We ran r2SCAN+rVV10 on TlPt2Se3 in P-3m1 and found that its shear modulus is 24 GPa and its Young's modulus is 60 GPa.

We ran r2SCAN meta-GGA on Ra2Mg(PO4)2 in P2_1/c, #14 and found that its bulk modulus is 72 GPa.

When the hafnium osmium antimonide HfOsSb in F-43m, #216 is calculated with r2SCAN meta-GGA, the shear modulus is 58 GPa and the Young's modulus is 156 GPa.

We ran r2SCANh on the indium titanium oxide InTi15O32 in P-4m2, #115 (remark: the magnetic order is undecided) and found that its largest atomic moment is 0.31 μB and its magnetisation is 0.02 T.

When SrAs2O6 in P-31m, #162 is calculated with HSE06 hybrid DFT, the complexity factor of the electrons in HSE06 is 1, the electron mass in HSE06, in the lightest direction is 0.41 mₑ, the electron mass in HSE06, in the heaviest direction is 0.60 mₑ, the least vertical distance from the electrons' band to the next, near its edge, in HSE06 is 1.91 eV, the assured complexity factor of the electrons in HSE06 is 1 and the assured density-of-states mass of the electrons in HSE06 is 0.46 mₑ.

We ran HSE06 hybrid DFT on Bi2Sn3Te6 in R-3m and found that its theoretical band gap is 0.56 eV.

When the titanium niobium germanide Ti2NbGe2 in P4/mbm, #127 (compare: mixture) is calculated with RPBE, the volume in RPBE is 16.72 Å³ per atom and the formation energy in RPBE is -0.590 eV per atom.

We ran r2SCAN meta-GGA on YbNiAl2 in Cmcm and found that its elongation of the equilibrium shape is 1.02, its flatness of the equilibrium shape is 1.25, its mean surface energy of the equilibrium shape is 1.413 J/m², its formation energy of a 5 nm particle is -0.391 eV per atom and its sphericity of the equilibrium shape is 0.95.

We ran r2SCAN meta-GGA on the lanthanum manganese tin oxide La17MnSn6O36 in P1, #1 and found that its energy of formation is -3.05 eV per atom.

We ran r2SCAN meta-GGA on the (001) facet of Hf-Pd compound HfPd in Cmcm, #63 and found that its surface energy is 1.96 J/m².

When the (211) facet of Mg-Cu-Zn compound MgCuZn in Imma, #74 is calculated with r2SCAN meta-GGA, the adsorption energy of whole NH3 in r2SCAN is -0.97 eV.

We ran band alignment in G0W0 (on r2SCAN's bands) on the (10-11) surface of Sr5Nb3O12F in P63/m (remark: about 0.4 eV less on a face of like energy; a learned potential puts a cut that couldn't be used 0.09 J/m² lower) and found that its ionisation energy by G0W0 at the most stable face is 7.77 eV and its electron affinity by G0W0 at the most stable face is 1.03 eV.

When the lithium barium arsenide Li4Ba3As4 in Immm, #71 is calculated with r2SCAN+rVV10, the net moment is 0.00 μB per atom.

Measurements on Ba2SmInSe5 (Cmc21) find a volume of 29.67 Å³/atom (153 K, diffraction). We ran r2SCAN+rVV10 on the barium samarium indium selenide Ba2SmInSe5 in Cmc2_1, #36 and found that its volume is 30.1 Å³ per atom.

When Sb17S27 in P1, #1 is calculated with r2SCAN+rVV10, the density is 4.48 g/cm³, the energy above competing phases is 71 meV/atom, the cohesive energy is 3.20 eV/atom and the states at Fermi level is 0.22 per eV per atom.

When Hf6Nb30C36O in Cm, #8 (no spin) is calculated with r2SCAN meta-GGA, the density is 8.57 g/cm³, the cohesive energy is 7.66 eV/atom and the states at Fermi level is 0.315 per eV per atom.